{"compound": "alpha-GeTe", "space_group": "R3m", "system": "+0.5% uniaxial strain along [1-100]", "method": "GGA-PBEsol", "atomic volume [Å³ per atom]": 26.2, "experiment": "unstrained GeTe (Fm-3m): volume 26.81 Å³/atom (diffraction)"}
{"compound": "Pb2HgSSe2", "space_group": "Imm2", "method": "r2SCAN meta-GGA", "atomic volume [Å³ per atom]": 26.6}
{"compound": "L12 TiIr3", "method": "GGA-PBEsol", "density of states within about 0.4 eV of the Fermi energy [states/eV per atom]": 0.718, "modulus of rigidity (Hill average) [GPa]": 184.4, "VRH Young's modulus [GPa]": 466.0, "elastic constant C11 [GPa]": 480.9, "elastic constant C12 [GPa]": 252.3, "elastic constant C44 [GPa]": 254.1}
{"compound": "BaSr2Tl3S3Cl3", "space_group": "Cm", "method": "DFT-LDA", "remark": "doubtful: it includes the strain energy of another functional's geometry", "ΔHf [eV atom⁻¹]": -1.67}